Computed values

B1 lead selenide | PBE | atomic volume 30.7 A^3/atom; vs experiment: volume 28.67 Å³/atom (298 K, diffraction)
rock-salt yttrium arsenide, -3% isotropic strain within the (001) plane | optB86b-vdW | atomic volume 23.0 A^3/atom; vs experiment: unstrained YAs (Fm-3m): volume 24.21 Å³/atom (diffraction)
TaWMoAs3 in P3m1, #156 | r2SCAN | atomic volume 16.5 A^3/atom
Au5Pd in R32, #155 | r2SCAN | atomic volume 17.1 A^3/atom